DFT results

Calculations on TaTiN₂ (space group Imm2, orthorhombic) with optB88-vdW yield a transverse elastic wave velocity in the polycrystal of 4.353 km/s and a Debye characteristic temperature from elastic data of 657.3 K.
With PBE, we obtain for rutile HfO₂ a transverse elastic wave velocity in the polycrystal of 3.373 km/s and a Debye characteristic temperature from elastic data of 480.2 K. Experimentally, HfO2 (P21/c) has a Debye temperature of 484 K (polycrystal, from elastic constants, from sonic-resonance elastic moduli).
With SCC-DFTB (tight binding), we obtain for Si-III a transverse elastic wave velocity in the polycrystal of 4.811 km/s and a Debye characteristic temperature from elastic data of 601.6 K. Experiment gives it a Debye temperature of 517 K (polycrystal, calorimetric, low-temperature heat capacity). Experiment gives Si (diamond, Fd-3m) a transverse speed of sound of 5845 m/s (298 K).
With r2SCAN, we obtain for GaB₂N₂P (space group P3m1, trigonal) a transverse elastic wave velocity in the polycrystal of 5.207 km/s and a Debye characteristic temperature from elastic data of 807.0 K.
With PBE, we obtain for NbTa (space group Cmmm) (on the lattice of NbW) a transverse elastic wave velocity in the polycrystal of 2.162 km/s and a Debye characteristic temperature from elastic data of 282.8 K. As measured, unstrained NbTa (alloy, Im-3m) has a Debye temperature of 260 K (calorimetric, low-temperature specific heat).
With MACE-MPA-0 (machine-learned potential), we obtain for NiIr (space group Fd3̄m, cubic) a transverse elastic wave velocity in the polycrystal of 2.909 km/s and a Debye characteristic temperature from elastic data of 411.3 K.
With PBE, we obtain for rock-salt HgTe (initially R3̄m) a transverse elastic wave velocity in the polycrystal of 1.327 km/s and a Debye characteristic temperature from elastic data of 143.9 K. When HgTe (sphalerite, F-43m) is measured, the Debye temperature is 142 K (0 K).
Calculations on SnSi₂ (space group Imm2, orthorhombic) with PBE yield a transverse elastic wave velocity in the polycrystal of 3.375 km/s and a Debye characteristic temperature from elastic data of 379.8 K.
With PBEsol, we obtain for Pd₂ZnBi (space group Fm3̄m, cubic) (using the Pd₂AgBi cell parameters) (remark: doubtful) a transverse elastic wave velocity in the polycrystal of 0.682 km/s and a Debye characteristic temperature from elastic data of 89.10 K.
With PBE, we obtain for C11b WSi₂ a transverse elastic wave velocity in the polycrystal of 4.424 km/s and a Debye characteristic temperature from elastic data of 605.7 K. In experiments on WSi2 (I4/mmm), the Debye temperature is 715 K.
Calculations on HfGeSi2O8 (space group P1) with MACE-MPA-0 (machine-learned potential) yield a transverse elastic wave velocity in the polycrystal of 4.174 km/s and a Debye characteristic temperature from elastic data of 638.3 K.
Calculations on Ca₃P₄ (space group Fdd2, orthorhombic) with PBE yield a transverse elastic wave velocity in the polycrystal of 3.478 km/s and a Debye characteristic temperature from elastic data of 405.4 K.